DFT results

AlO3Y in R-3c
functional: GGA-PBEsol
volume: 10.0 Å³/atom
measured: AlO3Y (P63/mmc): volume = 12.34 Å³/atom (diffraction)